We ran PET-MAD-S 1.6 (machine-learned potential) on monoclinic MgBiF6 (No. 12) (remark: doubtful: it includes the strain energy of another functional's geometry) and found that its energy of formation is -2.72 eV per atom.
When Nb2CrAg (P4/mmm) is calculated with PBEsol, the energy of formation is 0.21 eV per atom.
We ran LDA on tetragonal BaPbCoGe2 (No. 107) and found that its energy of formation is -0.36 eV per atom.
We ran r2SCAN+rVV10 on rhombohedral Cd3Zn2Se4Te (No. 160) (remark: doubtful: the gap is so narrow that the bands may be inverted) and found that its mean electron mass is 0.08 electron masses.
We ran PBEsol on rhombohedral MgCd6S7 (No. 160) (+1.5% biaxial strain in (0001), no Poisson relaxation) and found that its hole mass (harmonic mean over directions) is 0.391 m_e, its energy relative to the unstrained cell is 3.980 meV/atom and its mean in-plane stress, positive in tension is 1.962 GPa.
We ran LDA on hexagonal Hf5Al (No. 189) and found that its density of states within about 0.2 eV of the Fermi level is 0.699 states/eV per atom.
We ran evGW0@r2SCAN on orthorhombic C5H5Br2N (No. 29) (pressurized to 6 GPa) and found that its calculated band gap is 4.52 eV.
We ran WC on trigonal MgCd2Se3 (No. 156) and found that its hole mass (harmonic mean over directions) is 0.240 m_e.
We ran GAM on ScCsMo2O8 (P-3m1) and found that its calculated smallest direct gap is 3.577 eV.
We ran HSEsol on monoclinic SrLaAgSe3 (No. 12) (+0.75% biaxial strain parallel to (010)) and found that its calculated band gap is 1.65 eV.
When tetragonal Y2PdMn3Sn4 (No. 115) (with the lattice vectors of Y2PdMn3Ga4) is calculated with r2SCAN, the mean distance to the nearest neighbour is 2.616 Å and the mean distance from the Sn site to its first shell of neighbours is 2.531 Å.
We ran r2SCAN on orthorhombic Ca2CdPBi (No. 36) (-1.5% strain applied along the [100] axis) and found that its energy relative to the unstrained cell is 1.760 meV/atom and its uniaxial stress, positive in tension is -1.321 GPa.
We ran HSE06+D3(BJ) on monoclinic Sb2SSe2 (No. 12) (pressurized to 0.5 GPa) and found that its calculated smallest direct gap is 1.191 eV. Measurements on Sb2SSe2 (alloy, Pnma) find a band gap of 1.25 eV (nanostructure, optical absorption).
When monoclinic SnBr2I2 (No. 15) (pressurized to 1 GPa) is calculated with rev-vdW-DF2, the calculated smallest direct gap is 1.598 eV.
We ran PBEsol on half-Heusler VCoSb (uudd state) and found that its net moment is 0.00 μB per atom. Experimentally, VCoSb (C1_b half-Heusler, F-43m) has a saturation moment per atom of 0.06 μB.
When Sr2AlNbO6 (Fm-3m) is calculated with DD-RSH-CAM, the calculated band gap is 5.94 eV.
When monoclinic TaSn2S2Se4 (No. 12) is calculated with r2SCAN+D3(BJ), the shortest distance from S to its first shell of neighbours is 2.560 Å and the longest distance from S to its first shell of neighbours is 2.610 Å.
When cubic CdHfPd2 (No. 225) is calculated with PBEsol, the volume is 16.9 Å³ per atom.
When Ir3NiGa2 (P-3m1) is calculated with PBEsol, the density of states within about 0.2 eV of the Fermi level is 0.830 states/eV per atom.
When MoAl8 (I4/mmm) is calculated with SevenNet-0 (machine-learned potential) (remark: doubtful: it relaxed to a cell whose proportions differ from the given one's by over 8%; without LO-TO splitting), the top optical phonon is 271 cm⁻¹.
We ran r2SCAN on tetragonal HgAl2Po4 (No. 82) (+1% biaxial strain parallel to (001)) and found that its calculated smallest direct gap is 0.604 eV.
We ran r2SCAN on tetragonal RhPt5 (No. 123) and found that its volume is 15.1 Å³ per atom.
When trigonal TiAgAl3 (No. 156) is calculated with PBEsol+DMFT, the largest lasting moment of a d shell in the paramagnet is 0.267 μB, the largest instantaneous moment of a d shell is 1.712 μB and the mass enhancement of the quasiparticles is 1.171.
When Mn4Fe2InGa (Pmmm) is calculated with PBEsol, the bulk modulus is 138 GPa.
We ran r2SCAN on zircon-type LuVO4 (No. 141) (-3% biaxial strain parallel to (001)) and found that its calculated smallest direct gap is 3.271 eV. When unstrained LuVO4 (I41/amd) is measured, the band gap is 3.79 eV (normal-incidence reflectance maximum).
When trigonal Ga2Al4As3Sb3 (No. 156) is calculated with PET-OMat-S (machine-learned potential), the volume is 27.0 Å³ per atom.
We ran PET-OMat-S (machine-learned potential) on orthorhombic Mn2PtPd (No. 47) (remark: not the ground state) and found that its bulk modulus is 121 GPa.
We ran r2SCAN on tetragonal La2AsN (No. 123) and found that its volume is 24.7 Å³ per atom.
We ran sX-LDA on triclinic C3I6 (No. 2) and found that its calculated smallest direct gap is 1.289 eV.
We ran evGW0@PBEsol on tetragonal Rb3AlF6 (No. 139) and found that its calculated smallest direct gap is 9.769 eV.
We ran vdW-DF2 on orthorhombic AlO (No. 44) and found that its hole mass (harmonic mean over directions) is 1.425 m_e.
When orthorhombic Zn5CuSiO8 (No. 71) is calculated with SevenNet-0 (machine-learned potential), the shear modulus (Hill average) is 41.84 GPa, the Young's modulus (Hill average) is 114.7 GPa, the Poisson's ratio (Hill average) is 0.371, the longitudinal speed of sound in a polycrystal is 5.928 km/s, the transverse speed of sound in a polycrystal is 2.688 km/s and the elastic Debye temperature is 412.7 K.